crystal, space group, system, method, remark, result, measured
ordered In0.25Ga0.75As, Pmm2, -1% isotropic strain within the (010) plane, PET-OMAD-S (machine-learned potential), without LO-TO splitting, top zone-centre optical mode 259 cm^-1, -
Fr2Rb2Cu3AgTe4, Cm, -, HSE06, -, highest phonon frequency at q = 0 for the cell used in the calculation 168.3 cm^-1; ΔE_mix vs. P-3m1 FrRbAg2Te2 and P-3m1 FrRbCu2Te2 7.844 meV/atom, -
LuSc3In4, I4/mmm, -, PBEsol, -, bulk modulus B0 72 GPa, -
ordered TiPdCuIn0.5Al0.5, P-4m2, -, PET-OMat-S (machine-learned potential), -, lowest optical phonon frequency at Γ (imaginary shown as negative) 40.53 cm^-1, -
CsRbHOCl, P1, +0.75% isotropic strain within the (001) plane, HSE06, -, theoretical lowest direct bandgap 4.697 eV, -
ZrFeNiSi2, I-4m2, -, HSE06, -, theoretical band-gap energy 0.00 eV, -
Au3Cu, Pm-3m, "ε_[111] = -1.5%, uniaxial", HSE06, -, volume 16.2 Å3/atom, unstrained Au3Cu (Pm-3m): volume 17.07 Å³/atom (diffraction)
Cs2NaP, P63/mmc, -, PBEsol, -, electron effective mass 0.17 m_e, -
L12 Fe3Pt, Pm-3m, +3% biaxial strain in the (111) plane, PBEsol, -, "near-Fermi-level density of states (DOS, window half-width ≈ 0.2 eV) 1.112 states/eV per atom; mean Fermi speed 2.993 10⁵ m/s; spin polarization P close to the Fermi level -53.98 %; maximum spin magnetic moment on a single atom 2.742 Bohr magnetons; E_strain 19.54 meV/atom; average of the two in-plane principal stresses (tension taken as positive) 7.478 GPa", unstrained Fe3Pt (Pm-3m): ordered moment 2.7 μB (for Fe)
ordered Hg0.25Zn0.75Te, Amm2, -, rSCAN, -, theoretical lowest direct bandgap 0.962 eV, -
FrLuSe2, R-3m, +1.6% isotropic strain within the (10-10) plane, HSE06, -, theoretical band-gap energy 2.52 eV, -
Ba2Sc2O5, P4/mmm, at 3 GPa, HSE06, -, theoretical band-gap energy 2.99 eV, -
ordered Ba0.5Ca0.5CuGa, P-3m1, -, r²SCAN, -, mass density 5.317 g cm⁻³; average distance from each atom to its closest neighbor 2.809 Å; lattice parameter a 4.463 Å; lattice parameter c 8.038 Å; average Ba-site bond length (12 nearest neighbors) 3.567 Å, -
ordered Hf2In0.5Ga0.5O, P-6m2, -, HSE06, -, formation energy from the elements -1.27 eV atom⁻¹, -
Hf2GeN, P63/mmc, -, PBEsol, -, bulk modulus B0 182 GPa, -
MgLuNO, P4/mmm, -, PBEsol, -, volume 11.8 Å3/atom, -